DFT results

| Formula | Space group | System | Method | Remark | Result | experiment |
|---|---|---|---|---|---|---|
| ZrSn2 | I4/mcm | - | DFT (LDA) | doubtful: it includes the strain energy of another functional's geometry | formation enthalpy -0.30 eV/atom | - |
| HfRh₄Zn₂Ga | P4/mmm, #123 | - | DFT-PBEsol | - | formation enthalpy -0.75 eV/atom | - |
| V₃Cr | P4/mmm, #123 | on the lattice of Ta3Cr | optPBE-vdW | doubtful; without LO-TO splitting | maximum zone-center phonon frequency (no LO-TO splitting) 160 cm^-1 | - |
| MgSe | R3m, #160 | - | DFT-PBEsol | - | lowest zone-center optical phonon frequency (negative if imaginary) 47.47 cm^-1; one-third of the trace of the high-frequency dielectric tensor 4.757; long-wavelength index of refraction (isotropic average) 2.181; birefringence (ne − no) 0.020 | MgSe (rock salt, Fm-3m): electronic permittivity = 5.9, refractive index = 2.44 (at 589 nm) |
| Cs₅CuAs₂ | R3̄m, #166 | - | r2SCAN+D3(BJ)-ATM | - | one-third of the trace of the high-frequency dielectric tensor 6.548; long-wavelength index of refraction (isotropic average) 2.559 | - |
| L-Mg₂NF | - | - | PET-OMat-S (machine-learned potential) | - | volume per atom 11.3 Å³ per atom | volume = 11.00 Å³/atom (diffraction) |
| Y₂CuSn | P4/mmm, #123 | - | DFT-HSE06 | - | incompressibility 66 GPa | - |
| SnGe | Cm | - | HISS | - | volume per atom 27.1 Å³ per atom | - |
| MoSi2-type Au₂Al | - | - | EAM (force field) | without LO-TO splitting | maximum zone-center phonon frequency (no LO-TO splitting) 225 cm^-1 | - |
| Rb₂SnHg₂Te₄ | C2/m, #12 | - | DFT (LDA) | - | formation enthalpy -0.52 eV/atom | - |
| Zn₂Si | R3̄m, #166 | - | DFT-r2SCAN | - | density of electronic states g(E) within roughly 0.2 eV on either side of the Fermi level 0.293 states/eV per atom; direction-averaged ωp 7.802 eV; in-plane Drude plasma frequency 8.765 eV; Drude plasma frequency for light polarized along c 5.381 eV; product of resistivity and electron mean free path, averaged over directions 9.967 10⁻¹⁶ Ω m²; product of resistivity and electron mean free path in the ab plane 8.184 10⁻¹⁶ Ω m² | - |
| t-LaVO₄ | - | - | DFT (LDA) | - | formation enthalpy -3.34 eV/atom | - |
| AgAl₃P₂Te₂ | P4̄m2, #115 | - | MGGAC | - | electron band mass 0.43 m_e | - |
| MgCu₂Cd | Fm3̄m, #225 | on the lattice of MgCu2In | DFT-HSE06 | - | theoretical band gap 0.00 eV | - |
| Ca₃BBiO₃ | P6₃/mmc, #194 | - | SCAN+rVV10 | - | volume per atom 18.5 Å³ per atom | - |
| HfZrTiS6 | P3m1 | +1.5% uniaxial strain along [11-20], other dimensions held | PET-OMat-S+D3(BJ) (machine-learned potential) | without LO-TO splitting | maximum zone-center phonon frequency (no LO-TO splitting) 354 cm^-1 | - |